Q: What does hybrid DFT (HSE06) give for W₂Rh₃Zn(110) (P4/mmm, No. 123) (7.8 Å film)?
A: The vacuum work function is 4.68 eV.

Q: What does DFT-PBEsol give for the (001) surface of Rh4Co (C2/m) (11.2 Å film)?
A: The surface energy γ is 2.71 J/m^2.

Task: estimate the DFT (r2SCAN) result for a neutral Ni monovacancy in VNi₂Zn (P4/mmm, No. 123) (32-atom cell).
Answer: mean outward relaxation of the nearest neighbours around the defect -0.017 Å and largest atomic shift in the host crystal 0.047 Å

Q: What does DFT (r2SCAN) give for a Se atom occupying a S lattice site (next to 3 Mg and 1 Zn) in Mg₂Zn₃S₅ (Imm2, No. 44) (1 in 15)?
A: The unit cell dimension a is 3.892 Å, the unit-cell parameter b is 19.60 Å, the c-axis lattice parameter is 5.499 Å, the average bond length at the dopant site (4 nearest neighbors) is 2.502 Å and the ΔV_atom/V_atom is 0.976 %.

Task: estimate the DFT (r2SCAN) result for Li2MgCoN2 (R3m) (remark: not the ground state).
Answer: bulk modulus B0 119 GPa

Task: estimate the DFT-PBEsol result for a neutral Br monovacancy in RbKBrI (P4/mmm, No. 123) (32-atom cell, from the pure elements).
Answer: defect formation energy 4.03 eV

Q: What does PET-OMat-S (machine-learned potential) give for Mn₃FePt₂Al₆ (I4mm, No. 107)?
A: The ΔHf is -0.50 eV per atom.

Q: What does DFT (r2SCAN) give for Pt₄CoNiCu₈ (P2/m, No. 10)?
A: The mean atomic volume is 12.8 Å³/atom.

Q: What does r2SCAN+rVV10 give for CdO(111) (Pm-3n, No. 223) (5.4 Å film)?
A: The ionization potential (IP) is 5.86 eV.

Q: What does hybrid DFT (HSE06) give for a Sb atom occupying a Cd lattice site in K₂BaCd₂Te₄ (P-1, No. 2) (1 in 6)?
A: The calculated widest band gap in the vicinity of the Fermi level is 1.062 eV, the calculated E_LUMO − E_HOMO is 1.062 eV, the total spin magnetic moment of the cell is 1 μ_B and the largest single-site spin moment (m_max) is 0.449 μ_B.

Q: What does hybrid DFT (HSE06) give for BaRh₂Zn(11-20) (R3m, No. 160) (4.4 Å film) (remark: doubtful)?
A: The calculated band gap Eg is 0.26 eV.

Task: estimate the DFT (r2SCAN) result for IrCo₂Ga(110) (F-43m, No. 216) (8.2 Å film).
Answer: surface energy γ 1.77 J/m^2

Task: estimate the HSE12 result for Mg4Ag5Zn (P4/mmm).
Answer: density of states N(E) averaged over approximately EF ± 0.2 eV 0.218 states/eV per atom

Q: What does DFT (r2SCAN) give for Hf5ZrCoIn2 (Amm2)?
A: The average distance d_avg from Hf to the 2 nearest atoms is 2.819 Å.

Q: What does TPSSh give for CdH₂F₄ (Fddd, No. 70)?
A: The optical absorption threshold at 10 per micron is 7.257 eV, the reflectivity at 589 nm is 3.175 %, the n at 589 nm is 1.434, the optical constant k at λ = 589 nm is 0.000, the n at 193 nm is 1.595 and the optical constant k at λ = 193 nm is 0.008.

Task: estimate the DFT (r2SCAN) result for a Rh atom occupying a Fe lattice site in RbFe₂Te₃ (C222₁, No. 20) (1 in 8).
Answer: unit cell dimension a 10.38 Å, unit-cell parameter b 12.60 Å, c-axis lattice parameter 6.015 Å, average bond length at the dopant site (7 nearest neighbors) 2.744 Å and ΔV_atom/V_atom -0.880 %

Task: estimate the hybrid DFT (HSE06) result for La₅Si₂Te (Fmmm, No. 69).
Answer: density of states N(E) averaged over approximately EF ± 0.4 eV 0.992 states/eV per atom

In experiments on HgC4N2H4Br2 (C2/m), the volume is 14.24 Å³/atom (100 K, diffraction).
Task: estimate the DFT (r2SCAN) result for HgC₄N₂H₄Br₂ (C2/m, No. 12) (remark: doubtful).
Answer: mean atomic volume 15.1 Å³/atom

Q: What does DFT (r2SCAN) give for La₂Pd₆B(0001) (P-3m1, No. 164) (21.2 Å film)?
A: The surface energy γ is 0.92 J/m^2.

Q: What does DFT (r2SCAN) give for a P atom occupying a N lattice site in Hf₆N₂O (P-31m, No. 162) (1 in 6) (remark: doubtful)?
A: The ΔE_sub is 2.22 eV.

Task: estimate the DFT (r2SCAN) result for In3Ga2PSb4 (Imm2).
Answer: density of states N(E) averaged over approximately EF ± 0.2 eV 0.015 states/eV per atom

Q: What does evGW0@r2SCAN give for In₂TeSe (P-3m1, No. 164)?
A: The calculated band gap Eg is 1.11 eV.

Task: estimate the DFT (r2SCAN) result for a slab cut parallel to the (110) plane of Sr₃CaZn₂ (about 8 Å thick, with Cd for the outermost Ca).
Answer: density of states N(E) averaged over approximately EF ± 0.2 eV 0.874 states/eV per atom

Q: What does DFT (r2SCAN) give for Ta₄RhCo(101) (P4/mcc, No. 124) (5.8 Å film)?
A: The surface energy γ is 2.83 J/m^2.